Computed values

| Compound | Symmetry | System | Method | Remark | Result | measured |
|---|---|---|---|---|---|---|
| As3 Lu6 P2 Sb1 | Cm, No. 8 | - | PET-OMat-S (machine-learned potential) | - | enthalpy of formation -1.41 eV/atom | - |
| C<sub>4</sub>H<sub>7</sub>N<sub>3</sub>Te<sub>2</sub> | P2<sub>1</sub>/c, No. 14 | - | rMS-RPBEl | doubtful: the cells may differ in a second way, such as a distortion that only some of them made, so their differences needn't come from the stated change | directionally averaged hole effective mass (harmonic mean) 1.030 m₀ | - |
| CdSn4Se5 | I4/m | - | HSE06 | - | calculated min. direct gap 0.379 eV | - |
| PdFeOTe | Pmmn | spins up-up-down-down | HSE06 | - | net magnetic moment μ 0.00 μB per atom | - |
| Ba3CaCo2O8 | P-3m1 | - | r2SCAN | not the ground state | net magnetic moment μ 0.71 μB per atom | - |
| La4 Ni1 O8 | Cmmm, No. 65 | - | r²SCAN+rVV10 | doubtful | directionally averaged hole effective mass (harmonic mean) 3.001 m₀ | - |
| RhSn4 | P3121 | at 2 GPa | r2SCAN | - | a-axis length 6.777 Å; c-axis length 8.596 Å; calculated density 8.416 g/cm3; avg. NN distance r<sub>NN</sub> 2.745 Å; minimum first-shell distance around Rh 2.712 Å; longest Rh–neighbour distance in the first coordination sphere 2.838 Å | RhSn4 (P3121) at ambient pressure: a = 6.774, c = 8.614 Å (single crystal, single-crystal X-ray diffraction) |
| P2 Ti2 W1 | P4/mbm, No. 127 | - | PBEsol+DMFT | - | maximum long-time d-shell magnetic moment in the paramagnetic phase 0.111 Bohr magnetons; largest instantaneous d-shell magnetic moment 1.610 Bohr magnetons; QP mass enhancement 1.090 | - |
| Mo3S4 | R-3 | -1.5% uniaxial strain along [1-100] | non-SCC DFTB+LJ (tight binding) | - | strain energy 1.481 meV per atom; uniaxial normal stress (compression negative) -1.465 GPa | - |
| Ca2 I1 Sb1 | P3m1, No. 156 | - | SCAN | - | electron effective mass 0.69 m₀ | - |
| Li1 O3 Ta1 | Cmmm, No. 65 | - | EV93 | - | electron effective mass 0.54 m₀ | - |
| Al3 Fe1 Ir4 | P4/mmm, No. 123 | - | r2SCAN | - | net magnetic moment μ 0.57 μB per atom | - |
| Mn3Pt2Fe3 | R-3m | - | r2SCAN | not the ground state | electronic density of states near the Fermi level (within about 0.2 eV) 0.431 states/eV per atom; spin polarisation in the vicinity of the Fermi level -29.96 %; highest spin moment of any atom 3.984 Bohr magnetons | - |
| La1 O2 | Fm-3m, No. 225 | - | MS1 | doubtful: a missing or small moment may come from starting with too little spin, or none | enthalpy of formation -2.72 eV/atom | - |
| Ir2 Nb1 | P6/mmm, No. 191 | - | HSE06 | - | lowest optical-branch frequency at the BZ center (negative for an imaginary mode) 138.1 1/cm | - |
| Co5 Ti1 | F-43m, No. 216 | biaxially strained by +1.5% in the (001) plane | LDA | - | cell volume per atom 11.1 Å3/atom | - |
| Ir3 Mo1 Nb4 | I4/mmm, No. 139 | - | r2SCAN | - | calculated density 13.27 g/cm3; avg. NN distance r<sub>NN</sub> 2.719 Å; a-axis length 4.668 Å; c-axis length 11.99 Å; mean distance between the niobium site and the 8 closest atoms 2.775 Å | - |
| Cu1 Sb3 Ti2 | P-4m2, No. 115 | in the CuTa<sub>2</sub>Sb<sub>3</sub> lattice | HSE06 | - | bulk modulus B<sub>0</sub> 104 GPa | - |
| O2 Pt1 | - | two-dimensional structure, in the SnO<sub>2</sub> lattice | HSE06@PBE | - | calculated E<sub>gap</sub> 2.89 eV | - |
| Pb4 S3 | R-3m, No. 166 | - | PBEsol | - | cell volume per atom 26.3 Å3/atom | - |
| Pt1 Re1 S2 Se2 | Cm, No. 8 | in the TaPtS<sub>2</sub>Se<sub>2</sub> lattice | HSE06+D3(BJ) | - | electronic density of states near the Fermi level (within about 0.2 eV) 0.454 states/eV per atom | - |
| C5H10N2O6 | P21 | - | r²SCAN+D3(BJ) | - | b lattice parameter 6.861 Å; c-axis length 8.976 Å; calculated density 1.616 g/cm3; avg. NN distance r<sub>NN</sub> 1.087 Å; β angle of the conventional unit cell 95.00 degrees; minimum first-shell distance around O 0.992 Å | a = 6.641, b = 6.916, c = 9.05 Å (80 K, X-ray diffraction, on the paper's own axes) |
| Ba1 Ni2 Rh3 | P6/mmm, No. 191 | - | PBEsol | - | bulk modulus B<sub>0</sub> 153 GPa | - |
| Ga1 Mn1 Nb1 Ru1 | F-43m, No. 216 | - | PBEsol | - | bulk modulus B<sub>0</sub> 233 GPa | - |
| Sc6PSb5 | C2/m | on the lattice of Sc6PAs5 | HSE06 | - | electronic density of states near the Fermi level (within about 0.4 eV) 0.141 states/eV per atom | - |
| stannite Cu<sub>2</sub>ZnGeSe<sub>4</sub> | I-42m, No. 121 | - | r2SCAN | - | enthalpy of formation -0.44 eV/atom | - |
| Ga3 Ge2 Ru1 Y3 | P-62m, No. 189 | - | HSE06 | - | cell volume per atom 19.7 Å3/atom | - |
| FeCoB2 | Amm2 | - | PBEsol | - | electronic density of states near the Fermi level (within about 0.4 eV) 0.750 states/eV per atom; spin polarisation in the vicinity of the Fermi level -16.64 %; highest spin moment of any atom 0.795 Bohr magnetons | - |
| rhombohedral silver fulminate (AgNCO) | - | - | r²SCAN+D3(BJ) | doubtful | directionally averaged hole effective mass (harmonic mean) 2.723 m₀ | - |
| ordered ZrIrAl<sub>1.5</sub>Ga<sub>0.5</sub> | Cm, No. 8 | biaxially strained by +1% in the (010) plane | LDA | - | electronic density of states near the Fermi level (within about 0.2 eV) 0.480 states/eV per atom | - |
| Bi1 Ge1 Na1 Te3 | P3m1, No. 156 | under uniaxial strain of +2% in the [0001] direction | SCAN | - | electron effective mass 0.18 m₀ | - |
| Ag1 Co8 Ni1 Pt2 | P2/m, No. 10 | under uniaxial strain of +2% in the [010] direction, other dimensions fixed | PBEsol | - | electronic density of states near the Fermi level (within about 0.4 eV) 1.107 states/eV per atom; spin polarisation in the vicinity of the Fermi level -66.04 %; highest spin moment of any atom 1.790 Bohr magnetons; strain energy 4.290 meV per atom; uniaxial normal stress (compression negative) 5.547 GPa | - |